Computed values

Compound, Symmetry, System, Theory, Result, expt.
Li7ZnB3N6, C2, -, r²SCAN+rVV10, computed direct band gap 3.91 eV, -
KAgO2, Cmcm, -, r2SCAN, computed direct band gap 1.75 eV, -
TaNiIr, P21/m, -, r2SCAN, magnetic moment 0.0 μB/atom, -
Li2GeO3, Cmc21, compare: structure, LDA, volume in the local-density approximation 10.09 Å³ per atom; LDA-calculated formation enthalpy ΔH_f at 0 K -2.235 eV/atom, volume 10.66 Å³/atom (diffraction)
Na5CoO4F2, P-1, -, r2SCAN, volume 13 Å³ per atom, -
Bi3O4Cl, C2/c, -, r²SCAN+rVV10, compression modulus 44 GPa, -
LiLuMo2O8, I-4, -, r²SCANh, formation enthalpy -2.6 eV/atom, -
Mg2Zr7Pt, P4/mmm, -, r2SCAN, formation enthalpy -0.2 eV/atom, -
Cs2Ti2O5, C2/m, -, r2SCAN, formation enthalpy -2.9 eV/atom, -
tetragonal zircon BiVO4, I41/amd, -, r²SCAN+U, magnetic moment 0.0 μB/atom, -
CaAg3Fe4O12, Im-3, -, r2SCAN, D_calc 6.33 g/cm3; cohesive energy of the solid 4.42 eV/atom; electronic density of states at the Fermi level N(E_F) 0.229 per eV per atom, -
LiCdI3, Pm, -, r²SCAN+rVV10, D_calc 4.76 g/cm3; energy above the lowest-energy combination of other phases 32 meV per atom; cohesive energy of the solid 2.40 eV/atom, -
C14 ScFe2, P63/mmc, -, r2SCAN, G 54 GPa; Young's modulus 139 GPa, -
Ba2MgZn3Bi4, P-4m2, -, PBE, volume 31 Å³ per atom, -
Cs2Ba4I9, P-1, -, HSE06, computed band gap E_g 0.4 eV, -
FeScO2(OH)2, P21, -, r2SCAN, D_calc 3.90 g/cm3; energy above the lowest-energy combination of other phases 29 meV per atom; cohesive energy of the solid 5.20 eV/atom, -